Calculated properties

Formula, Symmetry, System, Method, Remark, Result, experiment
InCr2FeO4Cl4, -, isolated sheet, GGA-PBE, not the ground state; doubtful, work function 6.01 eV, -
K2VCS, P-6m2, -, r²SCAN, -, density of states within about 0.2 eV of the Fermi level 0.619 states/eV per atom; spin polarisation near the Fermi level 55.83 %; largest spin moment on one atom 1.570 μB, -
w-AlN, -, +3% biaxial strain in the (0001) plane, r²SCAN, -, lowest optical phonon at the zone centre (negative if imaginary) 259.0 cm⁻¹; mean electronic relative permittivity 4.280, unstrained AlN (P63mc): electronic permittivity = 4.6
Li3Au, Fm-3m, -, PET-OMat-S (machine-learned potential), -, volume 15.5 Å³/atom, volume = 15.64 Å³/atom (diffraction)
Mg2Cd4S3Se3, P3m1, on the lattice of Mg2Zn4S3Se3, r²SCAN, -, mean distance to the nearest neighbour 2.406 Å; mean distance from the Cd site to its 4 nearest neighbours 2.448 Å, -
Ti4Nb2CN5, P-3m1, -, MACE-MPA-0 (machine-learned potential), -, volume 10.0 Å³/atom, -
CoSi2, I4/mmm, -, PW91, -, bulk modulus 166 GPa, "CoSi2 (Fm-3m): bulk modulus = 158 GPa (298 K, 660 Å film on Si(100), from fitted C11 and C12, Brillouin scattering)"
ZrRuN2, R-3m, "+3% uniaxial strain along [11-20], other dimensions held", GGA-PBEsol, without LO-TO splitting, top optical phonon 592 cm-1, -
LuFe2O4, C2/m, -2% biaxial strain in the (001) plane, GGA-PBE, -, longest distance from Fe to its first shell of neighbours 2.302 Å; strain normal to the (001) plane 3.038 %, -
Sr2ZnMoO6, Fm-3m, at 2.5 GPa, HSE06@PBE, -, calculated band gap 4.05 eV, "Sr2ZnMoO6 (I4/m) at ambient pressure: band gap = 2.7 eV (powder, diffuse reflectance)"
Li4PCl, R-3m, +2% biaxial strain in the (0001) plane, LDA, -, calculated band gap 0.59 eV, -
cubic SrHfO3, Pm-3m, -, GGA-PBEsol, -, volume 13.7 Å³/atom, -
GeGa4Te7, P-3m1, -, LDA (VWN), -, density of states within about 0.4 eV of the Fermi level 0.453 states/eV per atom, -
TaVN2, P-6m2, +2% biaxial strain in the (0001) plane, GGA-PBEsol, -, volume 9.9 Å³/atom, -
Al2NAs, P3m1, at 2 GPa, LDA, -, density of states within about 0.4 eV of the Fermi level 0.242 states/eV per atom, -
MoAlN2, P3m1, -, PET-OMAD-S (machine-learned potential), -, energy of formation -0.79 eV/atom, -
HfNb2TiSi4, R3m, -, r²SCAN, -, density of states within about 0.2 eV of the Fermi level 0.569 states/eV per atom, -
Ca2ZrTiO6, P4/mmm, on the lattice of Pb2ZrTiO6, GGA-PBEsol, -, elastic constant C33 288.8 GPa; elastic constant C44 73.61 GPa, -
MnFePtCo, Pmmm, +1% biaxial strain in the (100) plane, GGA-PBEsol, -, calculated band gap 0.00 eV, -
RhGe, P6_3/mmc, -, GGA-PBE, -, density of states within about 0.2 eV of the Fermi level 0.374 states/eV per atom; mean Fermi velocity 7.518 10⁵ m/s; energy relative to the Pm-3m structure -176.8 meV/atom, -
MgGeO3, Cm, "+1% uniaxial strain along [100], other dimensions held", r²SCAN, doubtful, hole mass (harmonic mean over directions) 4.098 m_e, -
MnRh6Co, P-6m2, -1.2% uniaxial strain along [1-100], MACE-MPA-0 (machine-learned potential), -, volume 13.6 Å³/atom, -
MgZnO2, P3m1, +0.5% biaxial strain in the (0001) plane, GGA-PBEsol, -, "energy relative to the unstrained cell 0.313 meV/atom; mean in-plane stress, positive in tension 0.856 GPa", -
TlInSeTe, Ima2, -1% biaxial strain in the (010) plane, GGA-PBE, -, "hole mass (harmonic mean over directions) 0.329 m_e; energy relative to the unstrained cell 0.896 meV/atom; mean in-plane stress, positive in tension -0.448 GPa", -